At the PET-OMAD-S (machine-learned potential) level, MgIr2O4 [Fd-3m] (+2% biaxial strain in the (001) plane) (remark: without LO-TO splitting) shows a maximum zone-center phonon frequency (no LO-TO splitting) of 589 cm-1.
At the PET-OMat-S (machine-learned potential) level, Ti5Sn3 intermetallic [P63/mcm] ((0001) plane strained biaxially by +1.2%) shows an atomic volume of 20 Å³ per atom. Experimentally, unstrained Ti5Sn3 (P63/mcm) has a volume of 19.13 Å³/atom (diffraction).
According to PET-MAD-S 1.6 (machine-learned potential), CdPbBi2 [P-4m2] (remark: doubtful: it relaxed to a cell whose proportions differ from the given one's by over 8%; without LO-TO splitting) has a maximum zone-center phonon frequency (no LO-TO splitting) of 113 cm-1.
According to PBE, silver bismuth sulfide (Ag3BiS3) [R3c] has an atomic volume of 24 Å³ per atom.
At the PBE+D3 level, Ge1 N8 Si3 Sn2 [Pm] shows an electron effective mass m* of 0.32 m_0.
At the PBE level, CaZrO2I2 [P4mm] shows a calculated minimum direct energy gap of 2.361 eV.
According to r2SCAN+rVV10, potassium cadmium antimonide (KCdSb) [P63mc] (lattice parameters set to KZnSb values) (remark: doubtful: the gap is so narrow that the bands may be crossed or inverted) has a calculated minimum direct energy gap of 0.026 eV.
According to BLYP, hieratite (potassium hexafluorosilicate) (uniaxial [001] strain of -1.6%) (remark: doubtful) has a m_h* (harmonic average over directions) of 5.023 m_0.
According to PW91, wurtzite aluminum nitride (under 10 GPa) has a calculated minimum direct energy gap of 4.598 eV. In experiments on AlN (wurtzite, P63mc) at ambient pressure, the band gap is 6.28 eV (300 K).
According to r²SCAN, BaSnP2O8 [C2/m] has an atomic volume of 14 Å³ per atom. In the lab, it shows a volume of 14.13 Å³/atom (293 K, diffraction).
According to r²SCAN, tantalum niobium nitride (TaNb3N4) [R-3m] (under 2.5 GPa) has a near-Fermi-level density of states (DOS, window half-width ≈ 0.2 eV) of 0.435 states/eV per atom.
At the r²SCAN level, CrB-type strontium monosilicide shows a near-Fermi-level density of states (DOS, window half-width ≈ 0.2 eV) of 0.301 states/eV per atom and a mean magnitude of the group velocity on the Fermi surface of 3.836 10⁵ m/s.
At the r2SCAN+rVV10 level, O1-nickel dioxide [P-3m1] ((0001) plane strained biaxially by +0.75%) (remark: without LO-TO splitting) shows a maximum zone-center phonon frequency (no LO-TO splitting) of 674 cm-1.
At the PBE+D3(BJ) level, rocksalt lutetium monosulfide [Fm-3m] shows an atomic volume of 19 Å³ per atom. Experiment gives it a volume of 19.21 Å³/atom (diffraction).
At the vdW-DF2 level, CaSrO4 [I422] shows an atomic volume of 14 Å³ per atom.
According to LDA, Ga5AlAs6 [P31m] has an atomic volume of 22 Å³ per atom.
At the PBE level, Ge3 Si1 [P3m1] shows a heat of formation of 0.0 eV atom⁻¹.
According to r2SCAN+D3(BJ), Pt1 S6 Se2 Sn3 [Cm] has a cell length a of 24.16 angstrom, a b-axis lattice constant of 3.670 angstrom, a c-axis length of 6.345 angstrom, a crystal density of 5.500 g/cm³, a mean nearest-neighbour distance of 2.518 angstrom and a lattice parameter β (conventional cell) of 104.7 °.
At the PBE+D3(BJ) level, Bi3TeSe2 [P-3m1] (+1.5% biaxial strain in the (0001) plane) shows an energy relative to the unstrained structure of 2.827 meV atom⁻¹ and an average in-plane stress (tensile positive) of 1.040 GPa.
According to PBE, lanthanum bismuth scandium oxide (LaBiSc2O6) [P3m1] has a crystal density of 6.324 g/cm³, a mean nearest-neighbour distance of 2.203 angstrom, a cell length a of 3.654 angstrom, a c-axis length of 12.12 angstrom and an average Bi-site bond length (7 nearest neighbors) of 2.494 angstrom.
According to PBE+U, gadolinium platinum nickel phosphide (Gd2PtNiP2) [Pmc21] has a magnetization M of 2.4 Bohr magnetons per atom.
At the rSCAN level, a sheet of tungsten niobium sulfide (WNbS4) shows a near-Fermi-level density of states (DOS, window half-width ≈ 0.2 eV) of 0.406 states/eV per atom.
At the PBEsol level, CeAuSn intermetallic [P63mc] (uniaxial [0001] strain of +1%) shows a cell length a of 4.723 angstrom, a c-axis length of 7.477 angstrom, a crystal density of 10.48 g/cm³, a mean nearest-neighbour distance of 2.889 angstrom, a shortest Ce–neighbor distance in the first coordination shell of 3.058 angstrom and a first-shell Ce bond distance (max.) of 3.738 angstrom. Measurements on unstrained CeAuSn (P63mc) find a = 4.727, c = 7.716 Å (diffraction).
At the PBE level, sodium cobalt hafnium oxide (Na2CoHfO4) [C2/m] shows an electron effective mass m* of 4.32 m_0.